First-principles data

DFT-r2SCAN gives TaW$_{4}$ (I4/m, #87) a volume of 16.2 Å³/atom.

DFT-PBEsol predicts that Co (cobalt metal) (P4$_{1}$32, #213) (-3.6% (001) biaxial strain) has a volume of 10.3 Å³/atom. Experiment gives unstrained Co (Fm-3m) a volume of 11.13 Å³/atom (291 K, diffraction).

DFT-r2SCAN predicts that CrIr$_{3}$ (P6$_{3}$/mmc, #194) (remark: doubtful) has a volume of 13.7 Å³/atom.

DFT-r2SCAN gives CsSbN$_{2}$ (Fd$\bar{3}$m, #227) (at 2 GPa) a volume of 21.6 Å³/atom.

DFT-PBEsol predicts that Ga3AlPSb3 (R3m) (+0.5% biaxial strain in the (0001) plane) has a volume of 26.8 Å³/atom.

r2SCAN-L predicts that CaMg$_{5}$Se$_{6}$ (C2/m, #12) (+1.6% (100) biaxial strain) has a volume of 21.6 Å³/atom.

HISS gives TaMo$_{2}$B$_{2}$ (P4/mbm, #127) (+0.8% (001) biaxial strain) a volume of 11.7 Å³/atom.

DFT-r2SCAN predicts that La$_{2}$Fe$_{2}$O$_{3}$S$_{2}$ (I4/mmm, #139) (-1.2% strain applied along the [110] axis) has a volume of 16.1 Å³/atom.

DFT-PBEsol gives W2VCr2N5 (R3m) (remark: doubtful) a volume of 9.1 Å³/atom.

DFT-HSE06 predicts that YPo (Fm$\bar{3}$m, #225) has a volume of 31.3 Å³/atom. When it is measured, the volume is 30.53 Å³/atom (diffraction).

DFT-r2SCAN gives Co3AgAu2Sb6 (R-3) a volume of 19.9 Å³/atom.

HSE12s gives SrYFe$_{2}$O$_{5}$ (P4/mmm, #123) a volume of 12.2 Å³/atom.

HISS gives Hf$_{2}$Zr$_{4}$FeSn$_{2}$ (Amm2, #38) a volume of 21.0 Å³/atom.

PET-OMat-S (machine-learned potential) predicts that Ba2InBi5 (I4mm) (-3.6% uniaxial strain along [110]) has a volume of 34.7 Å³/atom.

DFT-PBEsol gives Ni5AgCu4Al2 (Cm) a volume of 11.6 Å³/atom.

DFT-PBEsol predicts that ilmenite-type manganese metagermanate (-1% (0001) biaxial strain) has a volume of 10.4 Å³/atom. When unstrained MnGeO3 (Pbca) is measured, the volume is 12.07 Å³/atom (diffraction).

DFT (LDA) gives Mo$_{2}$STe$_{3}$ (P$\bar{6}$m2, #187) (P3m1-ordered, unlike-pair fraction 12%) a volume of 22.1 Å³/atom.

DFT-PBEsol predicts that Y$_{4}$SiGeS$_{2}$ (Cmmm, #65) has a volume of 22.3 Å³/atom.

DFT-r2SCAN gives Sr2MgO2I2 (C2/m) (+2% biaxial strain in the (001) plane) a volume of 25.5 Å³/atom.

rev-vdW-DF2 predicts that K2TlScCl6 (P4/mmm) has a volume of 32.6 Å³/atom.

DFT-PBEsol gives YAgO$_{2}$ (P6$_{3}$/mmc, #194) a volume of 16.1 Å³/atom.

HSEsol predicts that YAu$_{2}$Sn$_{2}$ (P4/nmm, #129) has a volume of 22.7 Å³/atom.

DFT-PBEsol gives In$_{4}$Hf$_{2}$GeO$_{12}$ (P1, #1) a volume of 11.9 Å³/atom.

DFT (LDA) predicts that HgCu$_{5}$ (Amm2, #38) (remark: doubtful: it relaxed to a cell whose proportions differ from the given one's by over 8%) has a volume of 12.3 Å³/atom.